Calculated properties

| compound | space group | case | lab value | method | remark | volume per atom [Å³/atom] |
|---|---|---|---|---|---|---|
| Y2Pt5P2 | P4/mmm, No. 123 | - | - | hybrid DFT (HSE06) | - | 16.8 |
| WTeO6 | R-3, No. 148 | - | - | DFT (PBEsol) | - | 12.3 |
| BaSrZr3O8 | Cm, No. 8 | - | - | hybrid DFT (HSE06) | - | 15.9 |
| Nb3CrAl2Ge2 | P3m1 | - | - | PET-OMat-S (machine-learned potential) | not the ground state | 16.6 |
| C22H18Cl2N2Pd | P-1, No. 2 | 6 GPa | C22H18Cl2N2Pd (P-1) at ambient pressure: volume = 10.53 Å³/atom (200 K, diffraction) | rVV10 | - | 8.3 |
| Cd3CaO4 | Cmmm | +0.5% biaxial strain in the (001) plane | - | hybrid DFT (HSE06) | - | 13.4 |
| RhAu3Cu4 | I4/mmm, No. 139 | - | - | DFT (r2SCAN) | - | 14.0 |
| monoclinic PdSe2 | - | - | PdSe2 (Pbca): volume = 21.20 Å³/atom (diffraction) | rVV10 | - | 21.5 |
| C6H16ClN | P31c | at 2 GPa | C6H16ClN (P31c) at ambient pressure: volume = 8.60 Å³/atom (120 K, diffraction) | CHGNet 0.3.0+D3(BJ) (machine-learned potential) | - | 7.0 |
| C16H10ZnN4O2 | P-1 | at 2 GPa | - | rVV10 | - | 9.1 |
| FeCo2Ni9 | P4/mmm, No. 123 | - | - | DFT (r2SCAN) | - | 10.7 |
| wurtzite ZnTe | P63mc, No. 186 | uniaxial strain ε = -2% along [11-20] | unstrained ZnTe (P63mc): volume = 27.59 Å³/atom (diffraction) | DFT-LDA | - | 27.6 |